Within r²SCAN, tetragonal K<sub>2</sub>Na<sub>2</sub>PoTe [No. 129] (periodic 2/2 multilayer) is found to have a strong-absorption edge at α = 10 × 10⁴ cm⁻¹ of 3.332 eV, a reflectivity at 589 nm of 17.07 %, an index of refraction at 589 nm of 2.408, a 589 nm extinction coefficient of 0.023, an index of refraction at 193 nm of 1.244 and a 193 nm extinction coefficient of 1.684.
Within BLYP, delafossite AlCuO<sub>2</sub> [No. 166] (remark: doubtful: it includes the strain energy of another functional's geometry) is found to have an E<sub>form</sub> of -2.26 eV per atom.
Within HISS, tetragonal Al<sub>2</sub>CdY<sub>3</sub> [No. 123] is found to have a calculated E<sub>g</sub> of 0.00 eV.
As measured, NV (Fm-3m) has a volume of 8.79 Å³/atom (diffraction). Within PET-OMat-S (machine-learned potential), cubic NV is found to have an atomic volume of 8.8 Å³ per atom.
VMo2Si3C6 [P3m1] was studied in GGA-PBEsol, where its calculated E<sub>g</sub> equals 0.00 eV.
monoclinic CoCr<sub>3</sub>NbTa [No. 13] (periodic 2/2 multilayer) was studied in MACE-MPA-0 (machine-learned potential), where its polycrystalline shear modulus in the Voigt-Reuss-Hill approximation equals 76.41 GPa, its E<sub>VRH</sub> equals 203.1 GPa, its Hill-averaged Poisson ratio equals 0.329, its longitudinal sound speed in the polycrystalline material equals 5.499 km s⁻¹, its shear sound speed (polycrystalline) equals 2.776 km s⁻¹ and its Debye temperature from elastic constants equals 387.8 K.
monoclinic Ni<sub>2</sub>Rh<sub>4</sub>TaW [No. 8] (periodic 2/2 multilayer) was studied in r²SCAN, where its ρ equals 13.73 g/cm^3, its mean distance to the closest neighbouring atom equals 2.613 Å, its lattice parameter a equals 9.317 Å, its b equals 5.414 Å, its unit cell dimension c equals 8.574 Å and its ∠(a, c) of the conventional cell equals 90.00 degrees.
Within HSE, rhombohedral CSeY<sub>2</sub> [No. 160] is found to have an atomic volume of 20.1 Å³ per atom.
Within GGA-PBEsol, orthorhombic AlGaLa<sub>2</sub>Mg<sub>2</sub>Y<sub>2</sub> [No. 28] (periodic 2/2 multilayer) is found to have an atomic volume of 26.1 Å³ per atom.
ZrPtSi2 [Cmcm] was studied in r²SCAN, where its E<sub>form</sub> equals -0.89 eV per atom.
Within EAM (force field), trigonal Co<sub>4</sub>Ni<sub>6</sub>PdPt [No. 156] (periodic 1/1 multilayer) is found to have an atomic volume of 11.7 Å³ per atom.
orthorhombic CoPdSi<sub>2</sub> [No. 31] (periodic 2/2 multilayer) was studied in HSE, where its calculated E<sub>g</sub> equals 0.00 eV.
Within PET-OMat-S (machine-learned potential), orthorhombic CoGaGe [No. 62] is found to have an E<sub>form</sub> of -0.19 eV per atom.
Within GGA-PBEsol, orthorhombic CaH<sub>2</sub>Li<sub>4</sub>P<sub>2</sub>Pb [No. 38] (periodic 1/1 multilayer) is found to have an atomic volume of 15.2 Å³ per atom.
Within GGA-PBEsol, Zr4CuZnGa2 [R-3m] is found to have a calculated E<sub>g</sub> of 0.00 eV.
tetragonal Co<sub>2</sub>IrPtZr<sub>8</sub> [No. 89] (periodic 1/1 multilayer) was studied in r²SCAN, where its atomic volume equals 19.4 Å³ per atom.
cubic AlFeIrTi [No. 216] was studied in GGA-PBEsol, where its E<sub>form</sub> equals -0.83 eV per atom.
rhombohedral Ba<sub>3</sub>O<sub>2</sub>Sn<sub>2</sub>Sr<sub>3</sub> [No. 166] (periodic 1/1 multilayer) was studied in LDA, where its E<sub>form</sub> equals -1.80 eV per atom.
Within HSE, trigonal MoS<sub>2</sub>SeTeTi [No. 156] (periodic 2/2 multilayer) is found to have a calculated E<sub>g</sub> of 0.00 eV.
Within rVV10, trigonal HfS<sub>2</sub>Se<sub>2</sub>V [No. 156] (periodic 4/4 multilayer) is found to have an E<sub>form</sub> of -1.09 eV per atom.
As measured, ZnSe (F-43m) has a longitudinal speed of sound of 4.37 km/s, a transverse speed of sound of 2.46 km/s and a Debye temperature of 275 K (low-temperature limit). zinc-blende ZnSe [F-43m] was studied in Stillinger-Weber (force field), where its longitudinal sound speed in the polycrystalline material equals 4.324 km s⁻¹, its shear sound speed (polycrystalline) equals 2.261 km s⁻¹ and its Debye temperature from elastic constants equals 265.7 K.
orthorhombic Ir<sub>2</sub>Mg<sub>2</sub>TiVZn<sub>2</sub> [No. 31] (periodic 2/2 multilayer) was studied in r²SCAN, where its D(E) averaged from about 0.4 eV below to about 0.4 eV above E<sub>F</sub> equals 0.564 states/eV per atom.
Within r²SCAN, orthorhombic Ag<sub>4</sub>Pd [No. 71] is found to have a ρ of 10.68 g/cm^3, a mean distance to the closest neighbouring atom of 2.835 Å, a lattice parameter a of 2.887 Å, a b of 4.035 Å, a unit cell dimension c of 14.37 Å and an average distance between Ag and its 12 nearest neighbours of 2.875 Å.
trigonal GdInO<sub>3</sub> [No. 164] (periodic 2/2 multilayer) was studied in r²SCAN, where its net magnetization equals 1.40 μB/atom.
Within HSE, tetragonal NiZn<sub>3</sub> [No. 139] is found to have a D(E) averaged from about 0.4 eV below to about 0.4 eV above E<sub>F</sub> of 0.217 states/eV per atom.
Within WC, Ni2In3 [P-3m1] is found to have a calculated E<sub>g</sub> of 0.00 eV.
ZnSnSb2 [I-42d] was studied in GGA-PBEsol, where its atomic volume equals 31.0 Å³ per atom.
tetragonal HfPd<sub>6</sub>Ti [No. 123] (periodic 2/2 multilayer) was studied in HSEsol, where its D(E) averaged from about 0.4 eV below to about 0.4 eV above E<sub>F</sub> equals 0.423 states/eV per atom.
Within MACE-MPA-0 (machine-learned potential), tetragonal BiLu<sub>2</sub>O<sub>2</sub> [No. 139] is found to have an E<sub>form</sub> of -2.79 eV per atom.
In the lab, GaP (F-43m) shows a density of 4.14 g/cm³. In the lab, GaP (P63mc) shows a = 3.839, c = 6.34 Å (nanostructure, powder X-ray diffraction). wurtzite GaP [No. 186] was studied in r²SCAN, where its ρ equals 4.133 g/cm^3, its mean distance to the closest neighbouring atom equals 2.357 Å, its lattice parameter a equals 3.840 Å, its unit cell dimension c equals 6.336 Å and its average distance between Ga and its 4 nearest neighbours equals 2.360 Å.
BaMgPH [P3m1] was studied in LDA, where its electron effective mass m* equals 0.34 m_e.
Within EAM (force field), monoclinic AgCu<sub>2</sub>Pt [No. 13] (periodic 2/2 multilayer) is found to have a bulk modulus B<sub>0</sub> of 129 GPa.